First-principles data

BGa3P4 (P-4m2) (P-4m2-type ordering) was studied in r²SCAN, where its volume equals 17.9 Å³/atom.
BrPPbSr (R3m) (+0.5% [1-100] uniaxial strain) was studied in mBEEF, where its mean electron mass equals 0.30 m_e.
NiCu (Pm-3m) was studied in r²SCAN, where its volume equals 10.9 Å³/atom.
Within PET-OMat-S (machine-learned potential), NpP2 (P4/nmm) is found to have a shear modulus (Hill average) of 54.97 GPa, a Young's modulus (Hill average) of 138.8 GPa, an elastic constant C11 of 183.5 GPa, an elastic constant C12 of 96.79 GPa, an elastic constant C13 of 42.77 GPa and an elastic constant C33 of 160.8 GPa.
Within r²SCAN, Pb2STe (R3m) ((0001) biaxial strain, ε = +1%) is found to have a computed band gap of 0.85 eV.
Within PBEsol, Ti2Nb2MoNi intermetallic (P4mm) ((110) biaxial strain, ε = +3%) is found to have a density of states within about 0.2 eV of the Fermi level of 1.020 states/eV per atom, an energy relative to the unstrained cell of 13.48 meV/atom and a mean in-plane stress, positive in tension of 4.581 GPa.
LaTi2FeO6 (lanthanum titanium iron oxide) (R3) was studied in vdW-DF-C09, where its net moment equals 0.30 μB/atom.
Within r²SCAN, LiZrPdAl (P-43m) is found to have a density of 5.970 g/cm³, a mean distance to the nearest neighbour of 2.742 Å and a lattice constant a of 6.363 Å.
Within PBEsol, Rb2LiMnH6 (rubidium lithium manganese hydride) (P-3m1) is found to have a volume of 14.4 Å³/atom.
Within LDA, Cd3HgS4 (Amm2) (+0.75% biaxial strain in the (010) plane) is found to have a mean electron mass of 0.10 m_e.
Rb4AgI5 (Immm) was studied in PET-OMat-S+D3(BJ) (machine-learned potential), where its energy of formation equals -1.43 eV/atom.
Within PBEsol, Ge3Ni2Si (Aem2) (pressure: 6 GPa) is found to have a volume of 13.7 Å³/atom.
YCu intermetallic (Cmcm) was studied in PBEsol, where its density of states within about 0.2 eV of the Fermi level equals 0.827 states/eV per atom, its mean Fermi velocity equals 3.153 10⁵ m/s, its shear modulus (Hill average) equals 18.66 GPa, its Young's modulus (Hill average) equals 51.61 GPa, its Poisson's ratio (Hill average) equals 0.383 and its longitudinal speed of sound in a polycrystal equals 4.015 km/s. Experiment gives YCu (Pm-3m) a Poisson's ratio of 0.3 (from measured elastic constants).
GeSe (Pmma) was studied in mBEEF, where its computed band gap equals 0.00 eV. Measurements on GeSe (Pnma) find a band gap of 1.0 eV (single crystal, optical absorption).
Within HSE06+D3, Br2HfS2 (C2/m) (under biaxial strain of +4.5% in the (001) plane, other dimensions fixed) (remark: doubtful: two programs disagree under rev-vdW-DF2) is found to have an energy relative to the unstrained cell of 28.02 meV/atom.
AsGa4NP2 (Pm) was studied in PET-OMAD-S (machine-learned potential), where its energy of formation equals -0.29 eV/atom.
Hf2S5Se3Sn2 (Pm) was studied in LDA, where its computed band gap equals 0.00 eV.
Within HSE06+D3(BJ), HfPtSe4 (hafnium platinum selenide) (C2/m) (remark: doubtful: it includes the strain energy of another functional's geometry) is found to have an energy of formation of -0.90 eV/atom.
C8H2Cl4O4 (C2/m) (pressure: 4.5 GPa) was studied in HSE06+BSE, where its binding energy of the lowest direct exciton equals 1.338 eV, its energy of the lowest bright exciton equals 3.202 eV and its refractive index at 589 nm with excitons equals 2.025.
MnGe3Te4 (R-3m) was studied in PBEsol, where its energy of formation equals -0.05 eV/atom.
Within PET-OMat-S (machine-learned potential), BiGeSe2Y4 (Imma) (pressure: 0.5 GPa) is found to have a volume of 26.4 Å³/atom.
Within SevenNet-0 (machine-learned potential), Hf4MnGa (P4/mcc) is found to have an energy of formation of -0.29 eV/atom.
FeAlGe (iron aluminum germanide) (P4/nmm) was studied in r²SCAN, where its density of states within about 0.2 eV of the Fermi level equals 0.520 states/eV per atom, its shear modulus (Hill average) equals 88.80 GPa, its Young's modulus (Hill average) equals 221.2 GPa, its elastic constant C11 equals 276.9 GPa, its elastic constant C12 equals 56.80 GPa and its elastic constant C13 equals 83.43 GPa.
Within MACE-MPA-0 (machine-learned potential), Co4NiVS8 (cobalt nickel vanadium sulfide) (R3m) ((0001) biaxial strain, ε = +1%) is found to have a volume of 15.0 Å³/atom.
O4SiZn2 (I-42d) was studied in sX-LDA, where its computed band gap equals 4.59 eV. As measured, O4SiZn2 (willemite, R-3) has a band gap of 5.4 eV.
Within PBEsol, AgZnGa2 intermetallic (Cmcm) is found to have an energy of formation of 0.05 eV/atom.
Within PBEsol, FePd5 intermetallic (P4/mmm) is found to have a lowest optical phonon at the zone centre (negative if imaginary) of 76.27 cm⁻¹.
CdClI (P-1) (Cm ordering, 58% unlike pairs) was studied in MACE-MPA-0+D3(BJ) (machine-learned potential), where its energy relative to the C2/m order equals 13.42 meV/atom.
Within LDA, CdClSbSe2 (C2/m) is found to have a computed smallest direct gap of 0.983 eV.
Within LDA, N2OScTa (P4mm) (remark: doubtful) is found to have a hole mass (harmonic mean over directions) of 0.553 m_e.
Within optPBE-vdW, Ti3Hf3C4 (titanium hafnium carbide) (P3m1) is found to have an energy of formation of -0.78 eV/atom.
Nb2Ni3Si4 (niobium nickel silicide) (P-3m1) was studied in MACE-MPA-0 (machine-learned potential), where its bulk modulus equals 169 GPa.